Computed values

PET-OMat-S (machine-learned potential) run on monoclinic ordered NiSi0.25Ge0.75 (#6) finished: atomic volume = 13 A^3/atom
MACE-MPA-0+D3(BJ) (machine-learned potential) run on orthorhombic ordered Ge0.5Si0.5O2 (#46), at a pressure of 3 GPa finished: atomic volume = 16 A^3/atom
SevenNet-l3i5 (machine-learned potential) run on rhombohedral Al4C3 finished: atomic volume = 12 A^3/atom; vs experiment: volume = 11.42 Å³/atom (diffraction)
MACE-MPA-0 (machine-learned potential) run on cubic VMn2Tl (#225) finished: atomic volume = 15 A^3/atom